DFT results

crystal	space group	case	method	remark	result	lab value
ScGaAlN3	I4mm	under uniaxial strain of -0.8% in the [001] direction	r2SCAN	-	unit cell dimension a 3.064 Å; cell parameter along the c axis 12.55 Å; D_calc 5.179 g/cc; mean nearest-neighbor separation 2.018 Å; shortest bond length from Ga to its first coordination sphere 1.987 Å; maximum first-shell Ga–neighbour separation r_max 2.199 Å	-
YGeBi	Cmcm	-	PBEsol	-	unit cell dimension a 4.436 Å; lattice constant b 16.16 Å; cell parameter along the c axis 4.130 Å; D_calc 8.311 g/cc; mean nearest-neighbor separation 2.930 Å	-
BaO4	C2/c	-	r2SCAN	-	unit cell dimension a 4.944 Å; lattice constant b 8.432 Å; cell parameter along the c axis 6.744 Å; D_calc 4.762 g/cc; mean nearest-neighbor separation 1.606 Å; β angle of the conventional unit cell 92.71 degrees	-
LiYPdSn	F-43m	-	r2SCAN	-	unit cell dimension a 6.715 Å; D_calc 7.040 g/cc; mean nearest-neighbor separation 2.908 Å	-
HfO2	P42/nmc	+1.5% biaxial strain in the (110) plane	r2SCAN	-	unit cell dimension a 3.577 Å; cell parameter along the c axis 5.251 Å; D_calc 10.40 g/cc; mean nearest-neighbor separation 2.051 Å; shortest bond length from Hf to its first coordination sphere 2.051 Å; maximum first-shell Hf–neighbour separation r_max 2.415 Å	unstrained HfO2 (phase not stated): density 10.2 g/cm³
ZnTiO3 (zinc metatitanate)	Cmc21	under uniaxial strain of -1.5% in the [010] direction	r2SCAN	-	unit cell dimension a 3.026 Å; lattice constant b 13.50 Å; cell parameter along the c axis 5.121 Å; D_calc 5.120 g/cc; mean nearest-neighbor separation 1.887 Å; shortest bond length from O to its first coordination sphere 1.835 Å	unstrained ZnTiO3 (R-3): density 5.16 g/cm³
Zr3SeS5	R3	biaxial ε∥ = +1%, (0001) plane	HSE06+D3	-	unit cell dimension a 6.433 Å; cell parameter along the c axis 18.15 Å; D_calc 3.929 g/cc; mean nearest-neighbor separation 2.576 Å; shortest bond length from S to its first coordination sphere 2.561 Å; maximum first-shell S–neighbour separation r_max 2.565 Å	-
Ba2LaTaO6	R-3	-	r2SCAN	-	unit cell dimension a 6.156 Å; cell parameter along the c axis 14.80 Å; D_calc 7.079 g/cc; mean nearest-neighbor separation 2.184 Å	-
VF5	Cc	at 1.5 GPa	r²SCAN+D3(BJ)	doubtful: two programs disagree under rVV10	unit cell dimension a 7.235 Å; lattice constant b 5.867 Å; shortest bond length from F to its first coordination sphere 1.698 Å; (V − V0)/V0 -8.428 %	-
GaAl2B2N5	Imm2	pressurized to 2 GPa	r2SCAN	-	unit cell dimension a 2.867 Å; lattice constant b 14.23 Å; cell parameter along the c axis 4.200 Å; D_calc 4.173 g/cc; mean nearest-neighbor separation 1.688 Å; shortest bond length from N to its first coordination sphere 1.578 Å	-
Mg5CdPt4Au2	I4/mmm	-	r2SCAN	-	unit cell dimension a 4.293 Å; cell parameter along the c axis 21.36 Å; D_calc 11.88 g/cc; mean nearest-neighbor separation 2.749 Å; shortest bond length from Pt to its first coordination sphere 2.708 Å; maximum first-shell Pt–neighbour separation r_max 3.035 Å	-
Mg3Zn2O5	R-3m	-	r2SCAN	-	unit cell dimension a 2.994 Å; cell parameter along the c axis 36.53 Å; D_calc 4.984 g/cc; mean nearest-neighbor separation 2.104 Å; shortest bond length from Mg to its first coordination sphere 2.093 Å; maximum first-shell Mg–neighbour separation r_max 2.109 Å	-
half-Heusler TiPtGe	F-43m	-	r2SCAN	-	unit cell dimension a 5.950 Å; D_calc 9.953 g/cc; mean nearest-neighbor separation 2.576 Å; shortest bond length from Ge to its first coordination sphere 2.576 Å; maximum first-shell Ge–neighbour separation r_max 2.576 Å	a = 5.935 Å (powder, diffraction)
WCuAl	P3112	-	r2SCAN	-	unit cell dimension a 4.813 Å; cell parameter along the c axis 6.373 Å; D_calc 10.69 g/cc; mean nearest-neighbor separation 2.632 Å	-
antifluorite dipotassium selenide	-	-	PBEsol	-	unit cell dimension a 7.619 Å; D_calc 2.360 g/cc; mean nearest-neighbor separation 3.299 Å; mean interatomic distance between potassium and its 4 nearest neighbouring atoms 3.299 Å	a = 7.692 Å (antifluorite), density 2.29 g/cm³
Mn2Fe3	Fmmm	pressurized to 12 GPa	PBEsol	-	unit cell dimension a 2.732 Å; lattice constant b 3.859 Å; cell parameter along the c axis 19.46 Å; D_calc 8.982 g/cc; mean nearest-neighbor separation 2.354 Å; shortest bond length from Mn to its first coordination sphere 2.339 Å	-
SiSTe	R-3m	-	r²SCAN+D3(BJ)	-	unit cell dimension a 3.513 Å; cell parameter along the c axis 37.91 Å; D_calc 4.617 g/cc; mean nearest-neighbor separation 2.472 Å; shortest bond length from Si to its first coordination sphere 2.379 Å; maximum first-shell Si–neighbour separation r_max 2.379 Å	-
SrPtAs2	P2/m	-	PBEsol	-	unit cell dimension a 4.736 Å; lattice constant b 4.031 Å; cell parameter along the c axis 4.877 Å; D_calc 7.848 g/cc; mean nearest-neighbor separation 2.630 Å; β angle of the conventional unit cell 100.6 degrees	-
TlSbF4	C2	biaxial ε∥ = -2%, (001) plane	HSE06	-	unit cell dimension a 7.710 Å; lattice constant b 5.142 Å; cell parameter along the c axis 6.663 Å; D_calc 5.231 g/cc; mean nearest-neighbor separation 2.114 Å; shortest bond length from F to its first coordination sphere 1.945 Å	-
SrLaAuSTe2	Cmcm	biaxial ε∥ = -1.6%, (001) plane	r2SCAN	-	unit cell dimension a 4.344 Å; lattice constant b 14.42 Å; cell parameter along the c axis 11.03 Å; D_calc 6.828 g/cc; mean nearest-neighbor separation 2.792 Å; shortest bond length from Au to its first coordination sphere 2.613 Å	-
Hg3In3As2PSe3	Cm	-	r2SCAN	-	unit cell dimension a 7.454 Å; lattice constant b 12.91 Å; cell parameter along the c axis 7.516 Å; D_calc 6.634 g/cc; mean nearest-neighbor separation 2.570 Å; β angle of the conventional unit cell 109.3 degrees	-
MgCd3SeTe3	P3m1	+1.5% uniaxial strain along [11-20]	HSE06	-	unit cell dimension a 4.545 Å; cell parameter along the c axis 14.81 Å; D_calc 5.104 g/cc; mean nearest-neighbor separation 2.759 Å; shortest bond length from Cd to its first coordination sphere 2.666 Å; maximum first-shell Cd–neighbour separation r_max 2.849 Å	-
TaNbWMo	F-43m	-	r2SCAN	-	unit cell dimension a 6.450 Å; D_calc 13.71 g/cc; mean nearest-neighbor separation 2.793 Å	TaNbWMo (bcc, Im-3m): density 13.7 g/cm³
Cd2Zn3S2Se3	R3m	-	HSE06	-	unit cell dimension a 4.071 Å; cell parameter along the c axis 50.28 Å; D_calc 4.983 g/cc; mean nearest-neighbor separation 2.456 Å; shortest bond length from Cd to its first coordination sphere 2.524 Å; maximum first-shell Cd–neighbour separation r_max 2.640 Å	-
Cd3ZnSTe3	Amm2	-	r2SCAN	-	unit cell dimension a 4.409 Å; lattice constant b 8.949 Å; cell parameter along the c axis 12.54 Å; D_calc 5.487 g/cc; mean nearest-neighbor separation 2.648 Å; mean interatomic distance between cadmium and its 4 nearest neighbouring atoms 2.765 Å	-
ZrAuGa	C2/m	-	r2SCAN	-	unit cell dimension a 10.10 Å; lattice constant b 4.317 Å; cell parameter along the c axis 6.588 Å; D_calc 10.83 g/cc; mean nearest-neighbor separation 2.658 Å; β angle of the conventional unit cell 130.2 degrees	-
HgZnSSe	R3m	-	r2SCAN	-	unit cell dimension a 4.070 Å; cell parameter along the c axis 40.66 Å; D_calc 6.441 g/cc; mean nearest-neighbor separation 2.471 Å; shortest bond length from Hg to its first coordination sphere 2.511 Å; maximum first-shell Hg–neighbour separation r_max 2.626 Å	-
Al3As2Sb	P3m1	+2% biaxial strain in the (0001) plane	r2SCAN	-	unit cell dimension a 4.214 Å; cell parameter along the c axis 10.05 Å; D_calc 3.787 g/cc; mean nearest-neighbor separation 2.504 Å; shortest bond length from Sb to its first coordination sphere 2.623 Å; maximum first-shell Sb–neighbour separation r_max 2.666 Å	-
MgHgSe2	I-42d	under uniaxial strain of +2% in the [001] direction	HSE06	-	unit cell dimension a 5.995 Å; cell parameter along the c axis 12.44 Å; D_calc 5.690 g/cc; mean nearest-neighbor separation 2.606 Å; shortest bond length from Se to its first coordination sphere 2.582 Å; maximum first-shell Se–neighbour separation r_max 2.677 Å	-
LaLuAg2Cu2Zn6	Imm2	biaxial ε∥ = -1.6%, (010) plane	r2SCAN	-	unit cell dimension a 5.141 Å; lattice constant b 8.711 Å; cell parameter along the c axis 9.041 Å; D_calc 8.605 g/cc; mean nearest-neighbor separation 2.623 Å; shortest bond length from Lu to its first coordination sphere 2.901 Å	-
ScAuAg	I4mm	-	r2SCAN	-	unit cell dimension a 3.540 Å; cell parameter along the c axis 8.809 Å; D_calc 10.53 g/cc; mean nearest-neighbor separation 2.871 Å; mean interatomic distance between gold and its 10 nearest neighbouring atoms 2.904 Å	-
K2TlVSe4	I-42m	pressurized to 0.5 GPa	r2SCAN	-	unit cell dimension a 7.869 Å; cell parameter along the c axis 7.718 Å; D_calc 4.513 g/cc; mean nearest-neighbor separation 2.627 Å; shortest bond length from K to its first coordination sphere 3.250 Å; maximum first-shell K–neighbour separation r_max 3.250 Å	-